Task: estimate the DFT-PBEsol result for thortveitite-type indium disilicate.
Answer: V/N 12 Å3/atom
Experiment gives it a volume of 11.89 Å³/atom (300 K, diffraction).

Q: What does DFT-PBE give for BiInBa$_{2}$ [Amm2]?
A: The V/N is 42 Å3/atom.

Q: What does DFT-PBEsol give for rock-salt scandium nitride [Fm$\bar{3}$m]?
A: The V/N is 11 Å3/atom.
In the lab, it shows a volume of 10.94 Å³/atom (diffraction).

Task: estimate the DFT-PBE result for titanium monoxide [P$\bar{6}$2m].
Answer: V/N 10 Å3/atom
Experimentally, TiO (Fm-3m) has a volume of 9.89 Å³/atom (diffraction).

Q: What does DFT-PBE give for RhCuAl4 [I422]?
A: The V/N is 15 Å3/atom.

Task: estimate the PET-OMat-S (machine-learned potential) result for V$_{2}$Ti$_{2}$ZrN$_{5}$ [Immm].
Answer: V/N 10 Å3/atom

Task: estimate the DFT-PBEsol result for Al$_{6}$S$_{7}$ [P2$_{1}$/m].
Answer: V/N 18 Å3/atom

Task: estimate the PBE+D4 result for B2 AuMg.
Answer: V/N 18 Å3/atom
Experiment gives AuMg (Pm-3m) a volume of 17.48 Å³/atom (diffraction).

Q: What does BLYP give for cubic double perovskite barium magnesium tungstate?
A: The V/N is 14 Å3/atom.
When Ba2MgWO6 (Fm-3m) is measured, the volume is 13.32 Å³/atom (diffraction).

Task: estimate the rev-vdW-DF2 result for SnTiHf$_{4}$S$_{12}$ [P$\bar{1}$].
Answer: V/N 22 Å3/atom

Task: estimate the DFT-PBE result for AgLiPtH$_{2}$ [C2/c].
Answer: V/N 11 Å3/atom

Task: estimate the PET-OMat-S (machine-learned potential) result for ZrMg [R$\bar{3}$m].
Answer: V/N 23 Å3/atom